DFT results

Calculations on Pt5 Sn2 [P4/mmm] with PET-OMat-S (machine-learned potential) yield a bulk modulus of 170 GPa. Calculations on Si1 Ta1 Zr1 [P-62m] with SevenNet-l3i5 (machine-learned potential) yield a bulk modulus of 153 GPa. With DFT-PBEsol, we obtain for Hf1 P6 Sc8 [R-3] (at a pressure of 1.5 GPa) a bulk modulus of 79 GPa. With DFT (r2SCAN), we obtain for Co8 Pt1 [I4/mmm] (using the Co₈Ni cell parameters) a bulk modulus of 264 GPa. Calculations on Co3 Cu1 Ni2 [P4mm] with PET-OMat-S (machine-learned potential) yield a bulk modulus of 180 GPa. With PET-OMAD-S (machine-learned potential), we obtain for Rh2 Y1 Zn3 [P6/mmm] a bulk modulus of 131 GPa. With DFT (r2SCAN), we obtain for Pb4 Se1 Te4 Zn1 [Cm] a bulk modulus of 20 GPa. With DFT (r2SCAN), we obtain for Nb₂CSb MAX phase [P6₃/mmc] a bulk modulus of 178 GPa. With MACE-MPA-0 (machine-learned potential), we obtain for Co5 Ni1 Ru4 [P3m1] a bulk modulus of 219 GPa. With DFT-PBEsol, we obtain for Al1 In1 P1 Sb1 [P-4m2] (using the GaAlPSb cell parameters) a bulk modulus of 93 GPa. With DFT (r2SCAN), we obtain for perovskite-type Mn₄C (remark: doubtful) a bulk modulus of 107 GPa. With DFT-PBEsol, we obtain for Li2MnCl4 [I-4] a bulk modulus of 19 GPa. Calculations on Co1 Pd4 Zn1 [P4/mmm] with PET-OMat-S (machine-learned potential) yield a bulk modulus of 154 GPa. With MACE-MPA-0 (machine-learned potential), we obtain for Ag3 Ir2 Ni1 [C2/m] a bulk modulus of 167 GPa. With PET-OMat-S+D3(BJ) (machine-learned potential), we obtain for Sn3Zr2SSe9 [P3m1] a bulk modulus of 38 GPa. Calculations on LaPdAl [C2/m] with DFT (r2SCAN) yield a bulk modulus of 70 GPa. Calculations on CaLi4P2 [R-3m] with PET-MAD-S 1.6 (machine-learned potential) yield a bulk modulus of 45 GPa. With DFT (r2SCAN), we obtain for In2 Mg1 O6 Si1 [R-3] (using the MgY₂SiO₆ cell parameters) a bulk modulus of 156 GPa. Calculations on wurtzite HgS [P63mc] with DFT (r2SCAN) yield a bulk modulus of 58 GPa. In the lab, HgS (cinnabar, P3121) shows a bulk modulus of 19.4 GPa (powder, compressibility data). With DFT (r2SCAN), we obtain for Ge4 Hf1 Pt4 Zr2 [Immm] a bulk modulus of 181 GPa. With SevenNet-l3i5+D3(BJ) (machine-learned potential), we obtain for Gd1 Rb1 S1 Se1 [P2/m] (using the CsGdSeS cell parameters) a bulk modulus of 27 GPa. Calculations on Ba2 N4 Ti1 Zr1 [P4mm] with PET-MAD-S 1.6 (machine-learned potential) yield a bulk modulus of 104 GPa. With PET-OMat-S (machine-learned potential), we obtain for Ca6 Cd2 N1 [Fm-3m] a bulk modulus of 29 GPa. With PET-OMat-S (machine-learned potential), we obtain for Ag1 Fe3 Ti8 [P4/mmm] a bulk modulus of 133 GPa.